Computed values

Formula & Symmetry & Case & Method & Remark & Result & expt. \\
\hline
Pd2In3 & P-3m1 & - & BLYP & - & lattice constant a 4.750 Å; lattice constant c 5.754 Å & a = 4.53, c = 5.5 Å (D5_13 type) \\
orthorhombic ZnAs & - & on the r2SCAN structure & DD-r2SCANH with spin-orbit coupling & - & calculated least direct gap 1.30 eV & - \\
CsSmGeSe4 & P212121, no. 19 & on the r2SCAN+rVV10 structure & an optimally tuned hybrid & 4f levels left out & calculated band gap 3.2 eV & band gap = 2.2 eV \\
Heusler Co2MnSi & Fm-3m, no. 225 & - & r²SCAN & - & cohesive energy 4.81 eV per atom & - \\
orthorhombic perovskite LaGaO3 & - & - & vdW-DF-cx & - & lattice constant a 5.505 Å; lattice constant b 7.786 Å; lattice constant c 5.518 Å & a = 5.486, b = 7.764, c = 5.514 Å (diffraction, on the paper's own axes) \\
2-MnP4 & - & - & vdW-DF3-opt2 & - & spin moment of Mn 0.00 μB & - \\
YbP & Fm-3m, no. 225 & - & revPBE+D3 & - & volume 21 Å³ per atom & volume = 21.39 Å³/atom (diffraction) \\
Os2Si3 & Pbcn, no. 60 & - & BLYP & - & energy of formation -0.2 eV per atom & formation enthalpy = -49.5 kcal/mol (298 K) \\
CrBr3 & R-3, no. 148 & - & HSEsol & - & highest phonon at Γ with LO-TO splitting 328 cm⁻¹ & - \\
MnIrSn & F-43m, no. 216 & - & r2SCAN0 & - & lattice constant a 6.155 Å & a = 6.182 Å (diffraction) \\
galena (PbS) & - & - & PBE0 & - & isotropic shear modulus 33.2 GPa; isotropic Young's modulus 83.7 GPa; isotropic Poisson's ratio 0.262; elastic constant C11 138 GPa; elastic constant C12 18.7 GPa; elastic constant C13 18.7 GPa & shear modulus = 33 GPa (cubic, 293 K, polycrystal average from single-crystal data), Young's modulus = 70.2 GPa (300 K, ultrasonic pulse-echo), Poisson's ratio = 0.28 (300 K, ultrasonic pulse-echo), C11 = 127 GPa (galena, single crystal, 298 K), C12 = 29.8 GPa (300 K) \\
Mo3Sb7 & Im-3m & - & vdW-DF2 & - & volume 25 Å³ per atom & - \\
orthorhombic K3SbS4 & - & - & RPBE & - & highest phonon at Γ with LO-TO splitting 367 cm⁻¹ & - \\
geikielite (MgTiO3) & R-3 & - & BLYP & - & electronic permittivity 4.65 & - \\
LiMgVO4 & Cmcm, no. 63 & - & r²SCAN & - & static permittivity 9 & static permittivity = 9.1 (microwave dielectric measurement) \\
B6P & R-3m, no. 166 & on the r2SCAN structure & evGW0 & - & calculated band gap 3.4 eV & band gap = 3.3 eV (300 K, indirect) \\
TbInO3 & P63cm & - & r2SCANh & - & energy of formation -2.9 eV per atom & - \\
HgSb4S8 & C2/c & - & PBE+D3 & - & volume 23 Å³ per atom & volume = 24.06 Å³/atom (diffraction) \\
monoclinic HfO2 & - & - & optB88-vdW & - & energy of formation -3.8 eV per atom & formation enthalpy = -1140 kJ/mol (monoclinic, 298 K) \\
LiN3 & C2/m, no. 12 & - & PBE0 & - & calculated least direct gap 6.36 eV & - \\
EuIG (Eu3Fe5O12) & - & - & r2SCAN+D3 & - & bulk modulus 156 GPa & bulk modulus = 155 GPa (garnet, single crystal, 298 K, from single-crystal stiffnesses) \\
InAs & - & - & PBE0 & - & calculated least direct gap 0.90 eV & band gap = 0.36 eV (zinc blende) \\
A15 V3Ge & Pm-3n, no. 223 & - & SCAN & - & isotropic shear modulus 66.0 GPa; isotropic Young's modulus 178 GPa; isotropic Poisson's ratio 0.351; elastic constant C11 309 GPa; elastic constant C12 145 GPa; elastic constant C13 145 GPa & C11 = 296.6 GPa (single crystal, 300 K, ultrasonic pulse technique), C12 = 104.2 GPa (single crystal, 300 K, ultrasonic pulse technique) \\
spinel HgCr2Se4 & - & - & HSEsol & - & spin moment of Cr 2.99 μB & ordered moment = 3 μB (for Cr, 2 K, saturation magnetization per Cr ion) \\